DFT results

Task: estimate the GGA-PBE result for hexagonal diamond Si (space group P63/mmc) (remark: doubtful: it includes the strain energy of another functional's geometry).
Answer: total energy with respect to the Ia-3 structure -147.0 meV atom⁻¹

Task: estimate the PET-MAD-S 1.6 (machine-learned potential) result for trigonal NbSiC2 (space group P3m1).
Answer: formation enthalpy -0.1 eV/atom

Q: What does r²SCAN give for cubic RuBiO3 (space group Pm-3m)?
A: The formation enthalpy is -0.8 eV/atom.

Experimentally, RbBr (NaCl structure, Fm-3m) has a band gap of 7.2 eV.
Task: estimate the WC result for CsCl-type RbBr.
Answer: calculated bandgap 3.8 eV

Experimentally, Sb (Pm-3m) has a = 3.16 Å (diffraction). Experimentally, Sb (trigonal, R-3m) has a density of 6.691 g/cm³ (single crystal, 298 K).
Q: What does GGA-PBEsol give for cubic Sb (space group Pm-3m) (started as Pm-3m)?
A: The lattice constant a is 3.068 angstrom, the theoretical density is 7.003 g/cm3, the mean distance to the closest neighbouring atom is 3.068 angstrom and the minimum distance from Sb to any other atom is 3.068 angstrom.

Q: What does GGA-PBE give for monoclinic SnSi4Ge5 (space group Cm)?
A: The K_0 is 66 GPa.

Task: estimate the SevenNet-l3i5 (machine-learned potential) result for BaZn4Si3 (space group P4/mmm) (remark: without LO-TO splitting).
Answer: highest-frequency Γ mode without LO–TO splitting 307 cm^-1

Q: What does GGA-PBE give for cubic SrSnO3 (space group Pm-3m)?
A: The formation enthalpy is -2.2 eV/atom.

Task: estimate the WC result for orthorhombic ZrNiSi4 (space group Amm2) (at 4 GPa).
Answer: density of electronic states g(E) within roughly 0.2 eV on either side of the Fermi level 0.498 states/eV per atom

Task: estimate the GGA-PBEsol result for rocksalt ZrN.
Answer: density of electronic states g(E) within roughly 0.2 eV on either side of the Fermi level 0.326 states/eV per atom and average Fermi velocity 10.38 10⁵ m/s

Task: estimate the HSE06@PBE result for trigonal Zn3SSe2 (space group P3m1) (+1% uniaxial strain along [1-100]).
Answer: calculated lowest direct bandgap 2.441 eV

Task: estimate the GGA-PBEsol result for monoclinic HfWO5 (space group Pm) (+3% biaxial strain in the (100) plane).
Answer: longest W–neighbour distance in the first coordination sphere 2.014 angstrom and ε_⊥ (normal to the (100) plane) -1.762 %